hcp yttrium, (101̄0) face, 15.6 Å film by DFT (PBE) (remark: doubtful: it includes the strain energy of another functional's geometry) → surface energy 0.99 J/m2
In₃GaSe₃S (P3m1), neutral Ga antisite on the S site, 32-atom cell by PBE+D3(BJ) → mean outward shift of the defect site's first shell of neighbours -0.137 Å, largest shift of a host atom 0.139 Å
AlBN₂ (P4̄m2), neutral Al monovacancy, 64-atom cell, from the pure elements by PBEsol+D3 (remark: doubtful: it includes the strain energy of another functional's geometry) → defect formation energy 7.13 eV
beta-manganese dioxide (P4₂/mnm), (100) face, 4.5 Å film by PW91 (remark: not the ground state) → largest spin moment on one atom 2.862 μB
ZrTiPt₂Si₄ (Pm) by DFT (PBE) (remark: doubtful: the average over energy may be far from the value at the Fermi level itself, and can even change the other way) → density of states within about 0.4 eV of the Fermi level 0.425 states/eV per atom
VSe2, Sb substituting for V in a sheet, under +1.6% of biaxial strain in its plane, 1 in 12 by DFT-LDA (remark: not the ground state) → work function 5.31 eV
zirconium monotelluride (P6̄m2) by DFT-LDA → volume 23.1 Å³/atom; vs experiment: volume = 23.68 Å³/atom (diffraction)
BiSb₃SeTe₅ (Cm), I incorporated on the Se sublattice, 1 in 4 by r²SCAN+D3(BJ) → calculated widest gap near the Fermi level 0.223 eV, calculated gap between filled and empty levels 0.000 eV
WMoS₂Te₂ (P6̄m2), neutral S monovacancy, 24-atom cell by rev-vdW-DF2 → mean outward shift of the defect site's first shell of neighbours 0.029 Å, largest shift of a host atom 0.091 Å
rubidium auride (Pm3̄m), (110) face, 8.9 Å film by DFT (PBE) → surface energy 0.15 J/m2
NbW (Cmmm), (010) face, 11.3 Å film by DFT (PBE) → density of states within about 0.2 eV of the Fermi level 0.785 states/eV per atom
NaBeAs (P6₃/mmc), (112̄0) face, 5.7 Å film by DFT (PBEsol) → electron affinity 3.26 eV